Simulation summary

When the titanium tungsten indium carbide TiWInC (space group #187) is calculated with PET-OMAD-S (machine-learned potential), the average volume per atom is 14.3 Å³/atom. When MoAg8 (space group I4/mmm) is calculated with DFT-r2SCAN, the average volume per atom is 17.6 Å³/atom. When the nickel copper silicide Ni<sub>2</sub>CuSi (space group #139) is calculated with DFT-PBEsol, the average volume per atom is 10.7 Å³/atom. When the Sr-Mg-Zn-Ga compound SrMgZnGa<sub>2</sub> (space group #119) (biaxially strained by +1.5% in the (110) plane) is calculated with PET-MAD-S 1.6 (machine-learned potential), the average volume per atom is 22.3 Å³/atom. When Ir is calculated with PET-MAD-S 1.6 (machine-learned potential), the average volume per atom is 14.3 Å³/atom. When it is measured, the volume is 14.15 Å³/atom (diffraction). We ran rVV10 on Ga<sub>2</sub>Se<sub>2</sub>Te (space group #166) (biaxially strained by +0.5% in the (0001) plane) and found that its average volume per atom is 24.9 Å³/atom. In the lab, unstrained Ga2Se2Te (I41md) shows a volume of 28.26 Å³/atom (diffraction). When ClSbSe (space group #12) is calculated with rVV10, the average volume per atom is 28.1 Å³/atom. We ran rVV10 on Ge<sub>2</sub>Se<sub>3</sub>Sn<sub>2</sub>Te (space group #6) and found that its average volume per atom is 28.5 Å³/atom. When Co2FeZn (space group P4/mmm) is calculated with BLYP, the average volume per atom is 12.2 Å³/atom. When BaSr3AsSbBr2 (space group Pm) is calculated with DFT-PBEsol, the average volume per atom is 35.0 Å³/atom. We ran DFT-HSE06 on RbK2ReO4 (space group I-4) (+1.6% (001) biaxial strain) and found that its average volume per atom is 20.0 Å³/atom. When the Ta-Zn compound TaZn<sub>7</sub> (space group #225) is calculated with DFT-r2SCAN, the average volume per atom is 14.8 Å³/atom. When Au2Zn (space group Cmc21) is calculated with r2SCAN+SOC, the average volume per atom is 16.7 Å³/atom. We ran DFT-PBEsol on the cesium rubidium gold antimonide CsRb<sub>2</sub>Au<sub>3</sub>Sb<sub>2</sub> (space group #166) and found that its average volume per atom is 32.7 Å³/atom. When the cesium calcium phosphide CsCaP (space group #189) is calculated with DFT-r2SCAN, the average volume per atom is 33.2 Å³/atom. When BrGaI<sub>2</sub> (space group #12) (under 1.5 GPa pressure) is calculated with r2SCAN+D3(BJ), the average volume per atom is 35.9 Å³/atom. When the Ta-Pt compound Ta<sub>4</sub>Pt (space group #69) is calculated with DFT-r2SCAN, the average volume per atom is 17.4 Å³/atom. When TaC2 (space group P6/mmm) is calculated with DFT-PBEsol, the average volume per atom is 8.9 Å³/atom. We ran r2SCAN+D4 on As<sub>3</sub>In<sub>2</sub>Na<sub>6</sub>P (space group #8) and found that its average volume per atom is 25.1 Å³/atom. We ran MS-PBEl on the lead telluride PbTe<sub>3</sub> (space group #123) and found that its average volume per atom is 33.1 Å³/atom. When the scandium hafnium sulfide Sc<sub>2</sub>HfS<sub>4</sub> (space group #65) is calculated with vdW-DF2, the average volume per atom is 21.3 Å³/atom. When In2Ga3Sb3As2 (space group R3m) is calculated with rev-vdW-DF2, the average volume per atom is 30.1 Å³/atom. We ran DFT-PBEsol on the Ni-Pt-Al compound NiPt<sub>3</sub>Al<sub>8</sub> (space group #221) and found that its average volume per atom is 16.5 Å³/atom. When the Rh-Ni compound Rh<sub>5</sub>Ni (space group #123) (uniaxial strain ε = +2% along [001]) is calculated with DFT-HSE06, the average volume per atom is 13.1 Å³/atom.